First-principles data

| compound | symmetry | case | method | remark | result | observed |
|---|---|---|---|---|---|---|
| W3ZrGeSi7 | I4mm | on the lattice of W3MoGeSi7 | LDA | - | density of states N(E) averaged over approximately E_F ± 0.4 eV 0.261 states/eV per atom | - |
| ordered Ga0.25Al0.75As | P-3m1, No. 164 | under biaxial strain of -2.4% in the (11-20) plane | RPBE | - | theoretical energy band gap 0.0 eV | unstrained Ga0.25Al0.75As (alloy, F-43m): band gap = 2.0 eV (300 K, indirect, Schottky barrier photoresponse) |
| ordered In0.75Ga0.25P | Amm2, No. 38 | +1.12% [100]/[010] shear strain | MACE-MPA-0 (machine-learned potential) | - | lowest ω_opt(Γ) (< 0 if imaginary) 57.73 cm-1 | - |
| NiPS3 | C2/m, No. 12 | uniaxial [100] strain of +1% | MACE-MPA-0+D3(BJ) (machine-learned potential) | - | ΔE vs. the undeformed cell 0.579 meV per atom; longitudinal stress in uniaxial tension (+) or compression (−) 1.013 GPa | - |
| InGa2P2As | Imm2, No. 44 | - | PET-MAD-S 1.6 (machine-learned potential) | - | formation energy -0.4 eV atom⁻¹ | - |
| MgMn2Se4 | Fd-3m | spins ferromagnetic | WC | - | theoretical energy band gap 0.0 eV | - |
| TiIrCo2 | P4/mmm, No. 123 | - | MS2 | - | density of states N(E) averaged over approximately E_F ± 0.2 eV 0.774 states/eV per atom; average electron speed at the Fermi level 3.438 10⁵ m/s | - |
| Co2PtNi | Cmmm, No. 65 | - | EAM (force field) | - | bulk modulus B_0 195 GPa | - |
| TaRuCoAl | P4mm, No. 99 | - | r2SCAN | - | lowest ω_opt(Γ) (< 0 if imaginary) 144.1 cm-1 | - |
| TaMo3N2 | C2/m | - | PBEsol | doubtful: it includes the strain energy of another functional's geometry | formation energy -0.6 eV atom⁻¹ | - |
| LaYAl2O6 | I-42m, No. 121 | uniaxial [100] strain of -1.6% | HSE06 | - | theoretical energy band gap 5.1 eV | - |
| ordered Cd0.25Zn0.75Se0.5Te0.5 | Pm, No. 6 | under biaxial strain of -2.4% in the (001) plane | Stillinger-Weber (force field) | - | average volume per atom 26 A^3/atom | - |
| Sr2TiSnO6 | P4/m, No. 83 | fixed Sr2HfSnO6 cell | PBEsol | - | conduction-band effective mass 0.42 m_e | - |
| CaS3 | Pmm2, No. 25 | - | r2SCAN | doubtful: it includes the strain energy of another functional's geometry | formation energy -0.9 eV atom⁻¹ | - |
| LiAlH4 | I4_1/a, No. 88 | - | LAK | - | harmonic average of the effective mass of holes over crystal directions 3.696 m_e | - |
| TiW2NbSi4 | Pmm2, No. 25 | - | PBE | - | maximum distance from Si to its first-shell neighbors 3.044 Å | - |
| Ba2TiVS6 | P-3m1, No. 164 | under biaxial strain of +1% in the (0001) plane | r2SCAN | - | highest spin moment of any atom 0.559 μ_B | - |
| TaWMo2Se8 | Pmm2, No. 25 | under biaxial strain of +2.4% in the (010) plane | PBE+D3(BJ) | - | ΔE vs. the undeformed cell 14.85 meV per atom; average in-plane stress (σ_xx + σ_yy)/2 (tensile > 0) 4.798 GPa | - |
| α-WB | - | under biaxial strain of -3% in the (001) plane | LDA | doubtful | ΔE vs. the undeformed cell 38.55 meV per atom | - |
| rutile TiO2 | P4_2/mnm, No. 136 | +4.5% [100]/[001] shear strain | GW (G₀W₀@PBE) | - | theoretical min. direct gap 3.101 eV | unstrained TiO2 (rutile, P42/mnm): smallest direct gap = 3.2 eV |
| TaWN2 | Pmm2, No. 25 | under biaxial strain of +3% in the (100) plane, other dimensions fixed | rev-vdW-DF2 | - | density of states N(E) averaged over approximately E_F ± 0.2 eV 0.431 states/eV per atom; average electron speed at the Fermi level 4.639 10⁵ m/s; ΔE vs. the undeformed cell 46.46 meV per atom; average in-plane stress (σ_xx + σ_yy)/2 (tensile > 0) 21.87 GPa | - |
| zinc-blende GaN | F-43m | - | PBEsol | - | average volume per atom 11 A^3/atom | GaN (P63mc): volume = 11.52 Å³/atom (diffraction) |
| Ti2N | R-3m, No. 166 | - | PBE | - | average volume per atom 13 A^3/atom | Ti2N (I41/amd): volume = 12.58 Å³/atom (diffraction) |
| SnSiO4 | I41md | - | r2SCAN+rVV10 | - | harmonic average of the effective mass of holes over crystal directions 1.403 m_e | - |
| VW | R-3m, No. 166 | - | PW91 | - | density of states N(E) averaged over approximately E_F ± 0.2 eV 1.115 states/eV per atom; average electron speed at the Fermi level 4.505 10⁵ m/s | - |
| GeSi5C6 | P31m, No. 157 | fixed SnSi5C6 cell | GFN1-xTB (tight binding) | without LO-TO splitting | maximum zone-center phonon frequency (no LO-TO splitting) 723 cm-1 | - |
| HfCrN2 | P-6m2 | - | PBE | - | net spin moment 0.4 μB/atom | - |
| Ag2O3 | Pn-3m, No. 224 | - | LDA | - | unit-cell parameter a 4.937 Å; density 7.277 g/cm^3; mean nearest-neighbour (NN) spacing 2.138 Å | Ag2O3 (Fdd2): density = 7.084 g/cm³ |
| Sn2Si5Ge | P3m1 | -0.5% uniaxial strain along [11-20] | PBE | - | theoretical energy band gap 0.0 eV | - |
| NiPtGeSi | Pmn2_1, No. 31 | - | r2SCAN | - | density of states N(E) averaged over approximately E_F ± 0.2 eV 0.298 states/eV per atom | - |
| Ga3NO3 | P6_3/m, No. 176 | under biaxial strain of -2.4% in the (10-10) plane | PET-MAD-S 1.6 (machine-learned potential) | - | ΔE vs. the undeformed cell 10.24 meV per atom; average in-plane stress (σ_xx + σ_yy)/2 (tensile > 0) -5.345 GPa | - |
| NbVO5 | Cm, No. 8 | - | HSE06 | - | theoretical min. direct gap 3.494 eV | - |